First-principles data

crystal & space group & case & theory & remark & result & lab value \\
\hline
tetragonal CaO$_4$SrTi & I4mm & -1% biaxial strain in the (001) plane & DFT (PBE) & - & hole mass (harmonic mean over directions) 1.476 m_e; energy relative to the unstrained cell 2.238 meV/atom; mean in-plane stress, positive in tension -2.662 GPa & - \\
cubic CN$_3$Zr$_4$ & Pm$\bar{3}$m & -3% biaxial strain in the (001) plane & rSCAN & - & calculated band gap 0.0 eV & - \\
alpha-GaAsO4 & P3121 & - & DFT (PBE) & - & lattice constant a 5.115 Å; lattice constant c 11.66 Å; density 3.936 g/cm³; mean distance to the nearest neighbour 1.740 Å; shortest distance from As to its first shell of neighbours 1.716 Å; longest distance from As to its first shell of neighbours 1.719 Å & a = 4.993, c = 11.366 Å (293 K, diffraction), density 4.2 g/cm³ (hexagonal, calculated from X-ray cell) \\
monoclinic Al$_2$AsGaSb$_2$ & Pm & - & PET-OMat-S (machine-learned potential) & - & elastic Debye temperature 289.4 K & - \\
rhombohedral ordered PbSe$_{0.5}$Te$_{0.5}$ & R$\bar{3}$m & at 0.5 GPa & PET-MAD-S 1.6 (machine-learned potential) & - & lowest optical phonon at the zone centre (negative if imaginary) 40.48 cm⁻¹ & - \\
orthorhombic AlGa$_2$Sb$_3$ & Imm2 & - & DFT (PBE) & without LO-TO splitting & highest zone-center phonon frequency 306 cm⁻¹ & - \\
rhombohedral ordered AlAs$_{0.5}$Sb$_{0.5}$ & R3m & -1% biaxial strain in the (11-20) plane & PBEsol+D3(BJ) & - & calculated band gap 0.5 eV & - \\
cubic B$_6$Co$_{21}$Cr$_2$ & Fm$\bar{3}$m & - & DFT (PBE) & - & formation energy -0.2 eV per atom & - \\
tetragonal KLiTe & P4/nmm & +1% biaxial strain in the (001) plane & DFT (PBEsol) & - & volume 29 Å³ per atom & unstrained KLiTe (P4/nmm): volume 30.12 Å³/atom (diffraction) \\
orthorhombic Cu$_4$NiPdSn$_2$ & Pmm2 & - & MACE-MPA-0 (machine-learned potential) & - & bulk modulus 123 GPa & - \\
delta-H$_2$Ti & - & -0.75% biaxial strain in the (110) plane & DFT (PBE) & - & volume 7 Å³ per atom & unstrained H2Ti (Fm-3m): volume 7.25 Å³/atom (diffraction) \\
monoclinic ordered Ga$_{0.5}$ScAl$_{0.5}$BN$_3$ & Cm & +2% uniaxial strain along [100], other dimensions held & PET-MAD-S 1.6 (machine-learned potential) & - & energy relative to the unstrained cell 3.301 meV/atom; uniaxial stress, positive in tension 5.028 GPa & - \\
cubic ordered Ba$_{0.5}$Ca$_{0.5}$TiO$_3$ & Fm$\bar{3}$m & - & rigid-ion Morse (force field) & - & volume 12 Å³ per atom & - \\
2H delafossite AgInO$_2$ & - & -2% biaxial strain in the (0001) plane & r2SCAN meta-GGA & doubtful & hole mass (harmonic mean over directions) 1.196 m_e & - \\
hexagonal IrNiRu$_2$ & P$\bar{6}$m2 & - & WC & - & density of states within about 0.2 eV of the Fermi level 1.112 states/eV per atom; mean Fermi velocity 3.721 10⁵ m/s & - \\
orthorhombic PdSi$_4$TaTi$_2$ & Pmmm & - & PET-OMat-S (machine-learned potential) & - & volume 15 Å³ per atom & - \\